- InGa₂PSb₂ in Cm, using the InGa₂AsSb₂ cell parameters: PBEsol calculated VBM–CBM gap 0.00 eV
- SrAgBi in I4₁md: HISS calculated VBM–CBM gap 0.00 eV
- BaS₃ in P-42₁m, (001) in-plane biaxial strain of +1.5%, no out-of-plane cell relaxation: revPBE0 calculated VBM–CBM gap 3.25 eV; vs lab value: BaS3 (P-421m): optical gap 2.6 eV (give or take 0.1, at room temperature, from a Tauc plot of transmittance, on a polycrystalline film)
- ordered Mg₀.₅Cd₀.₅O in I-42d: LDA calculated VBM–CBM gap 1.11 eV
- RuIn₃ in P4₂/mnm, uniaxial strain ε = +1.6% along [110]: optB86b-vdW calculated VBM–CBM gap 0.17 eV
- ordered AgGaSe₀.₅S₀.₅Te in C2: HSE06 calculated VBM–CBM gap 1.43 eV
- Zn₃SeTeS in Cc: mTASK calculated VBM–CBM gap 2.79 eV
- BeHg₃TeS₃ in R3m: DD-r2SCANH calculated VBM–CBM gap 1.28 eV
- Al₂GaB₆ in R-3m: HSE06 calculated VBM–CBM gap 0.00 eV
- Ac₄N₂SeO₂ in C2/m: LDA calculated VBM–CBM gap 0.78 eV
- ordered Ta₀.₅Nb₀.₅C in R3m: BEEF-vdW calculated VBM–CBM gap 0.00 eV
- ordered Mg₀.₅Zn₀.₅O in Cmmm, (001) plane strained biaxially by +0.5%: HSE06 calculated VBM–CBM gap 3.77 eV; vs lab value: Mg0.5Zn0.5O (alloy): band gap 4.5 eV (film)
- ordered Hg₀.₅Cd₀.₅C₂N₂S₂ in I-4, uniaxial strain ε = +3% along [100]: HSE06 calculated VBM–CBM gap 3.56 eV; vs lab value: unstrained Hg0.5Cd0.5C2N2S2 (I-4): band gap 3.27 eV
- scheelite-type BaMoO₄ in I4₁/a, uniaxial strain ∥ [100]: +2.4%, transverse dimensions constant: PBEsol calculated VBM–CBM gap 4.01 eV; vs lab value: unstrained BaMoO4 (scheelite, I41/a): optical gap 4.47 eV (powder, ball-milled 30 min at 850 rpm, crystallite size 27 nm, UV-Vis absorption)
- AlBN2 in R3m, +3% biaxial strain in the (0001) plane: DD-PBE0 calculated VBM–CBM gap 4.86 eV
- InGa₅Te₃Se₃ in Cm, uniaxial strain ε = +1% along [010]: HSE06+D3(BJ) calculated VBM–CBM gap 1.52 eV
- NaAg₂BiBr₃Cl₃ in P1: DD-r2SCANH calculated VBM–CBM gap 4.70 eV
- 2H-MoTe₂, uniaxial strain ε = -1.5% along [0001]: DD-r2SCANH calculated VBM–CBM gap 1.03 eV; vs lab value: unstrained MoTe2 (P63/mmc): band gap 1.0 eV (indirect, bulk)
- SrCuBi in I4₁md: HISS (remark: doubtful) calculated VBM–CBM gap 0.29 eV
- TlInCl₃ in R3, (0001) plane strained biaxially by +0.75%: PBEsol calculated VBM–CBM gap 1.85 eV
- Sn2HfSiO8 in Imm2: LDA calculated VBM–CBM gap 2.00 eV
- Sc₃Ru₂In₃ in P-62m: WC calculated VBM–CBM gap 0.00 eV
- PbZn₃S₄ in P-43m: HSE06 calculated VBM–CBM gap 1.53 eV
- ordered Zn₂Si₀.₅Ge₀.₅O₄ in F-43m: r2SCAN+rVV10 calculated VBM–CBM gap 2.71 eV